dicobalt boride (Co2B) in I4/mcm, [110] axis strained uniaxially by +0.5% | PBEsol | ⟨ε_⊥⟩: -0.179 %
4H-tin(IV) sulfide, [11-20] axis strained uniaxially by +2% | HSE06+D3 | lattice constant a: 3.653 Å | cell parameter along the c axis: 12.10 Å | density: 4.287 g cm⁻³ | average nearest-neighbor distance ⟨d_NN⟩: 2.542 Å | minimum first-shell coordination distance d_min of Sn: 2.542 Å | first-shell Sn bond distance (max.): 2.576 Å; vs experiment: unstrained SnS2 (berndtite, P-3m1): density = 4.5 g/cm³ (synthetic); unstrained SnS2 (berndtite-4H, P63mc): a = 3.65, c = 11.8 Å
methyl cyanide (C2H3N) in P21/c, under 6 GPa pressure | HSE06+D3(BJ) | volume: 7.7 Å³/atom; vs experiment: C2H3N (P21/c) at ambient pressure: volume = 11.06 Å³/atom (201 K, diffraction)
BaMg2LaFe intermetallic in P4/mmm | AM05 | average DOS within approximately ±0.2 eV of the Fermi level: 0.893 states/eV per atom
Hf5Co4Ge in P4/mmm | LDA | theoretical E_gap: 0.00 eV
C23H12F3NO6S4 in P-1 | optB88-vdW (remark: doubtful: it includes the strain energy of another functional's geometry) | E_f: -0.36 eV atom⁻¹
InSc3N4 (indium scandium nitride) in Imm2, with the lattice vectors of GaSc3N4 | PBEsol | incompressibility: 212 GPa
titanium orthosilicate (TiSiO4) in Cmmm | HSE06 | E_f: -2.91 eV atom⁻¹
AlB2-type uranium disilicide, (10-10) biaxial strain, ε = +3% | PBEsol | magnetic moment per atom: 0.55 Bohr magnetons per atom
MgIrRhAl intermetallic in F-43m, (001) in-plane biaxial strain of +3%, no out-of-plane cell relaxation | SCAN | average DOS within approximately ±0.2 eV of the Fermi level: 0.257 states/eV per atom | average electron speed at the Fermi level: 9.773 10⁵ m/s | total energy per atom referenced to zero strain: 33.91 meV per atom | average in-plane stress (tensile positive): 12.74 GPa
KAg2PSe4 in I222 | PBEsol (remark: doubtful: the gap is so narrow that the bands may be crossed or inverted) | theoretical E_gap: 0.14 eV
LiCrSe2 (lithium chromium selenide) in R-3m | WC | maximum local spin moment: 2.781 μB | hole effective mass m_h* harmonically averaged over directions: 1.879 m0
PdAuSn6 intermetallic in R-3 | PET-OMat-S (machine-learned potential) | frequency of the lowest Γ-point optical mode (negative values denote imaginary frequencies): 41.25 cm-1
Y2Cu2Ge (yttrium copper germanide) in Cmmm | BLYP (remark: doubtful: it includes the strain energy of another functional's geometry) | E_f: -0.46 eV atom⁻¹
calcium titanate-type magnesium aluminum oxide, (001) biaxial strain, ε = +2.4% | rigid-ion Morse (force field) | total energy per atom referenced to zero strain: 13.31 meV per atom | average in-plane stress (tensile positive): 10.03 GPa
Cr4Mn3Ru in Pmmm | MACE-MPA-0 (machine-learned potential) | volume: 12.2 Å³/atom
NaUSe4 (sodium uranium selenide) in R-3m | SevenNet-l3i5 (machine-learned potential) (remark: doubtful: it relaxed to a cell whose proportions differ from the given one's by over 8%) | E_f: -0.83 eV atom⁻¹
C6H3Cl3 in C2/c | r2SCAN+D3(BJ) | electron effective mass: 3.75 m0
Hf4Ta4MnRu7 intermetallic in P-43m | PBEsol | incompressibility: 241 GPa
PtLi8 in I4/mmm | r2SCAN | density: 2.734 g cm⁻³ | average nearest-neighbor distance ⟨d_NN⟩: 2.646 Å | lattice constant a: 8.653 Å | cell parameter along the c axis: 4.066 Å | average Li-site bond length (12 nearest neighbors): 2.908 Å
TaNbWMo in P4222 | HSE12s (remark: doubtful: it includes the strain energy of another functional's geometry) | energy relative to the ordered F-43m structure: -2.977 meV per atom
HfTa4Mo intermetallic in Amm2 | r2SCAN | theoretical E_gap: 0.00 eV
MnAgGa2Te4 in I-42m | HSE06 | magnetic moment per atom: 0.57 Bohr magnetons per atom
Mo2S2SeTe in P3m1 | r2SCAN+D3(BJ) | hole effective mass m_h* harmonically averaged over directions: 0.990 m0